{"compound": "B1 LiF", "system": "+0.8% [001] uniaxial strain", "lab value": "unstrained LiF (Fm-3m): static permittivity = 9.27 (298 K, static field)", "method": "LDA", "εs": 8.0}
{"compound": "Br2 Li4 S2 Sr1", "space_group": "P4/mmm", "method": "PBE", "εs": 10.1}
{"compound": "Al1 Ga1 P2", "space_group": "P3m1", "method": "PBE", "εs": 11.6}
{"compound": "Li1 Na1 Se1", "space_group": "F-43m", "method": "PBE", "εs": 8.6}
{"compound": "zinc-blende BN", "system": "P = 3 GPa", "lab value": "BN (F-43m) at ambient pressure: static permittivity = 7.1 (300 K, infrared reflectivity)", "method": "PBE", "εs": 6.9}
{"compound": "Al1 Ba1 Ge1 H1", "space_group": "P3m1", "method": "PBEsol", "remark": "doubtful", "εs": 20.4}
{"compound": "In1 O3 Sc1", "space_group": "R3m", "system": "with the lattice vectors of InAlO3", "method": "PBEsol", "εs": 16.2}
{"compound": "hexagonal LiO", "space_group": "P63/mmc", "method": "PBEsol", "εs": 9.0}